Compound & Symmetry & Case & measured & Theory & Remark & Result \\
\hline
Zr$_{2}$Ni$_{2}$Sn & No. 65 & - & - & hybrid DFT (HSE06) & - & formation enthalpy -0.6 eV atom⁻¹ \\
B$_{6}$Sb$_{5}$P & No. 157 & - & - & r2SCAN+D3(BJ) & - & effective mass of electrons 0.29 m_e \\
BeH2 & I-42d & -3.6% uniaxial strain along [100] & unstrained BeH2 (amorphous): density 0.65 g/cm³ (298 K) & DFT (r2SCAN) & - & c-axis lattice parameter 6.111 Å; mass per unit volume 0.782 g/cc; average nearest-neighbor distance 1.422 Å; min. H–1NN distance 1.420 Å; maximum distance from H to its first-shell neighbors 1.427 Å; average Poisson strain 0.226 % \\
Co2FeAl & Fm-3m & -2% biaxial strain in the (001) plane & CoFe0.5Al0.5 (Pm-3m): ordered moment 2.68 μB (film, 10 nm, for Fe, 300 K, XMCD sum rules) & DFT-PBEsol & - & average DOS within approximately ±0.2 eV of the Fermi level 0.307 states/eV per atom; mean Fermi velocity ⟨v$_{F}$⟩ 5.490 10⁵ m/s; DOS spin polarization near E$_{F}$ 40.00 %; maximum local spin moment 2.709 Bohr magnetons; E$_{strain}$ 7.478 meV per atom; mean in-plane stress σ$_{∥}$ (positive = tensile) -5.503 GPa \\
Hf$_{2}$ZnN & No. 194 & - & - & hybrid DFT (HSE06) & doubtful: it includes the strain energy of another functional's geometry & formation enthalpy -1.0 eV atom⁻¹ \\
LuCoBN & No. 129 & - & - & DFT (LDA) & - & formation enthalpy -1.4 eV atom⁻¹ \\
BaAu$_{2}$O$_{4}$ & No. 88 & +2.4% uniaxial strain along [001], other dimensions held & - & DFT-PBEsol & - & theoretical E$_{g}$ (direct) 1.461 eV \\
Al$_{3}$BAs$_{2}$P$_{2}$ & No. 42 & - & - & DFT (LDA) & - & atomic volume 19 Å3/atom \\
Tl2Ga2S3Se & R3m & - & - & SevenNet-l3i5+D3(BJ) (machine-learned potential) & without LO-TO splitting & highest-frequency Γ mode without LO–TO splitting 286 1/cm \\
NiAuIn$_{2}$ & No. 164 & - & - & PET-OMat-S (machine-learned potential) & without LO-TO splitting & highest-frequency Γ mode without LO–TO splitting 197 1/cm \\
ScGeS & P4/nmm & - & - & hybrid DFT (HSE06) & - & average DOS within approximately ±0.2 eV of the Fermi level 0.258 states/eV per atom \\
silver metaborate (AgBO$_{2}$) & No. 122 & - & - & DSH & - & theoretical E$_{g}$ (direct) 4.615 eV \\
Mg$_{2}$Cd$_{3}$S$_{5}$ & No. 166 & +2% biaxial strain in the (10-10) plane, other dimensions held & - & SCAN0 & - & theoretical E$_{g}$ (direct) 3.308 eV \\
Ba$_{2}$NaO$_{3}$ & No. 71 & - & - & DFT (r2SCAN) & - & lattice parameter a 3.671 Å; b-axis lattice constant 4.343 Å; c-axis lattice parameter 13.95 Å; mass per unit volume 5.161 g/cc; average nearest-neighbor distance 2.359 Å; average distance from Na to its 4 nearest neighbors 2.259 Å \\
BaHfAs$_{2}$O$_{8}$ & No. 147 & - & - & DFT-PBEsol & - & elastic constant C$_{33}$ 72.53 GPa; elastic constant C$_{44}$ 36.30 GPa; ν$_{VRH}$ 0.169; polycrystalline longitudinal sound velocity 3.640 km s⁻¹; transverse sound velocity v$_{t}$ of the polycrystalline aggregate 2.297 km s⁻¹; θ$_{D}$ from elastic constants 302.1 K \\
GaB$_{3}$Sb$_{2}$As$_{2}$ & No. 8 & +2% uniaxial strain along [010] & - & DFT (r2SCAN) & - & E$_{strain}$ 3.979 meV per atom; uniaxial stress (tension positive) 3.451 GPa \\